DFT results

Calculations on Cu5Mo (No. 65) with HSEsol yield a theoretical band gap of 0.0 eV.
With r2SCAN, we obtain for Fr2AsIBr4 (I4mm) (on the lattice of Fr2PIBr4) a theoretical band gap of 2.7 eV.
With GW (G₀W₀@HSE06), we obtain for SnHfS4 (No. 156) (-0.75% biaxial strain in the (0001) plane) a theoretical band gap of 2.3 eV.
With TASK, we obtain for Al6CuTi (No. 65) a theoretical band gap of 0.0 eV.
Calculations on CaAgSeBr (R-3m) with HSE06+D3 yield a theoretical band gap of 2.6 eV.
With SCAN, we obtain for ordered Mg0.6Zn0.4 (No. 164) a theoretical band gap of 0.0 eV.
Experimentally, BiTlS2 (R-3m) has a band gap of 0.4 eV. With evGW0@r2SCAN, we obtain for BiTlS2 (No. 160) a theoretical band gap of 1.3 eV.
In experiments on HgO (Pnma), the band gap is 1.9 eV (powder). With HSE06, we obtain for HgO (P3221) a theoretical band gap of 2.6 eV.
With MS0, we obtain for NaLiZrSe3 (C2/m) (-0.8% biaxial strain in the (001) plane) a theoretical band gap of 1.4 eV.
Calculations on CaCu3Si (I4mm) (on the lattice of CaPt3Si) with HISS yield a theoretical band gap of 0.0 eV.
In experiments on ZrO2 (tetragonal, P42/nmc) at ambient pressure, the band gap is 5.8 eV. Calculations on tetragonal ZrO2 (at 15 GPa) with SCAN+rVV10 yield a theoretical band gap of 4.5 eV.
With PBEsol, we obtain for Pt2YBa (No. 123) (on the lattice of CaYPt2) a theoretical band gap of 0.0 eV.
With DD-RSH-CAM, we obtain for Be2CaP2 (No. 164) a theoretical band gap of 1.4 eV.
Calculations on AlZn2Ag (No. 119) with HSE06 yield a theoretical band gap of 0.0 eV.
Measurements on Ga2La (P6/mmm) find a band gap of 0 eV (a metal, no gap). With optB88-vdW, we obtain for Ga2La (No. 191) a theoretical band gap of 0.0 eV.
Calculations on AlGaBP3 (No. 156) (+1.5% biaxial strain in the (0001) plane, other dimensions held) with evGW0@r2SCAN yield a theoretical band gap of 2.0 eV.
Calculations on Pd4Ba4Te3Se (No. 44) (+2% biaxial strain in the (010) plane) with r2SCAN (remark: doubtful: the gap is so narrow that the bands may be crossed or inverted) yield a theoretical band gap of 0.1 eV.
With GW (G₀W₀@HSE06), we obtain for Mg2Cd3S2Te3 (Imm2) a theoretical band gap of 2.2 eV.
Calculations on AgTi2 (No. 139) (-1% uniaxial strain along [100]) with HSE06 yield a theoretical band gap of 0.0 eV.
With PBEsol, we obtain for Sn3YAs4 (No. 221) a theoretical band gap of 0.0 eV.
Calculations on MgHfO3 (R-3) with r2SCAN yield a theoretical band gap of 5.6 eV.
With LDA, we obtain for Ta2VSi2C5 (P3m1) a theoretical band gap of 0.0 eV.
Calculations on CuMgP (No. 186) with SCAN0 yield a theoretical band gap of 1.8 eV.
With HSE06, we obtain for Ag2Cd2Ca (No. 139) (on the lattice of CaAu2Ag2) a theoretical band gap of 0.0 eV.